compound; symmetry; case; functional; result; experimental value
BeZn3O4; I-42m, #121; -; DFT (r2SCAN); lattice thermal conductivity in its best direction at 300 K by the Boltzmann equation in r2SCAN 23.80 W/(m K); -
ordered Mg0.75Cd0.25S; Pmn21, #31; -; TASK; calculated excess of the least direct gap over the band gap in TASK 0.00 eV; -
BeCdS2(110) surface; I-42d, #122; -; r2SCAN+rVV10; surface energy 0.7 J/m²; -
HfCa2O4; Pbam, #55; -; a photodiode's simulation (drift-diffusion, with HSE06's gap and AMSET on r2SCAN's bands); "bandwidth-efficiency product 0.00 GHz; quantum efficiency at 266 nm 0.00 %"; -
LiMnFeO4; Imma; -; hybrid DFT (HSE06); calculated band gap 2.3 eV; -
OsGa3; P42/mnm; -; DFT (r2SCAN); formation energy -0.3 eV per atom; formation enthalpy -110 kJ/mol, or -0.284 eV/atom (298 K, direct synthesis calorimetry)
Ta2MgN4; Cmcm, #63; -; hybrid DFT (HSE06); formation energy -1.1 eV per atom; -
cubic lanthanum oxide; -; -; hybrid DFT (HSE06); static dielectric constant 17; La2O3 (Ia-3): static permittivity 17 (film, electrical measurement)
CuInTe2; I-42d; -; r2SCAN+rVV10 with the gap of HSE06, with independent particles; "film's extinction coefficient k at 248 nm 2.15; film's refractive index n at 248 nm 2.99"; -
ZrBiO4; P-1, #2; -; DFT (r2SCAN); "density 7.60 g/cm³; energy above competing phases 44 meV/atom; cohesive energy 5.60 eV/atom"; -
Zn4CdSe4S; Imm2, #44; -; Boltzmann equation in the hybrid HSE06; "share of the lattice thermal conductivity that is tunnelling between modes at 300 K by the Boltzmann equation in HSE06 2.00 %; ratio of the best direction's lattice thermal conductivity to the worst's at 300 K by the Boltzmann equation in HSE06 1.35; lattice thermal conductivity in its worst direction at 300 K by the Boltzmann equation in HSE06 8.63 W/(m K); mean width of the phonons, as a share of their frequency, at 300 K by the Boltzmann equation in HSE06 1.10 %; mean lattice thermal conductivity in HSE06 at 300 K 10.1 W/(m K)"; -
TcK2Br6; Fm-3m, #225; -; r2SCAN+rVV10; "density 4.01 g/cm³; energy above competing phases 6 meV/atom; cohesive energy 3.20 eV/atom"; -
MoIrO6; P21/c, #14; -; DFT (r2SCAN); "density 6.27 g/cm³; energy above competing phases 123 meV/atom; cohesive energy 5.00 eV/atom; states at Fermi level 0.15 per eV per atom"; -
Sn6Mn6Sc; P6/mmm, #191; -; DFT (r2SCAN); bulk modulus 65 GPa; -
Bi2Pb2O2S3; C2/m, #12; temperature: 900, bands: hse06, carriers: electrons, doping: 19; r2SCAN's bands fitted to HSE06's (without spin-orbit coupling); band gap of the bands used, in HSE06 1.56 eV; -
Li5MgIn2; R-3m; -; DFT-PBEsol; resistivity at 300 K 11 μΩ cm; -
Zn6Nd2Ge3(21-31) surface; P-62m, #189; -; DFT (r2SCAN); surface energy 1.1 J/m²; -
Cd2MgSe2S; Cmc21, #36; -; DFT (r2SCAN); formation energy -1.0 eV per atom; -
Mg3IrO6; R-3; -; DFT (r2SCAN); "free path beyond which half of the heat is carried at 300 K by the Boltzmann equation in r2SCAN 42.8 nm; share of the heat-carrying phonons' scattering that is by four-phonon collisions at 300 K by the Boltzmann equation in r2SCAN 4.9 %"; -
Au2Ag3Ba3(11-20) surface; P-62m, #189; -; DFT (r2SCAN); surface energy 0.5 J/m²; -
Tc3Ni34O40; I4/mmm, #139; -; r2SCAN+U; "shear modulus 94 GPa; Young's modulus 242 GPa"; -
Ag3SbO4; C2221, #20; -; DFT (r2SCAN); calculated band gap 0.3 eV; -
Sn5S4Cl2; Pma2, #28; -; hybrid DFT (HSE06); "calculated least direct gap 1.32 eV; calculated band gap with spin-orbit coupling 1.30 eV"; -
ZrHf3O; Cm, #8; -; HSE06, intrinsic part, bands filled at 300 K; "spin Hall conductivity in HSE06 -96 ħ/e S/cm; spin Hall conductivity in HSE06 with the spin along its own flow 300 ħ/e S/cm"; -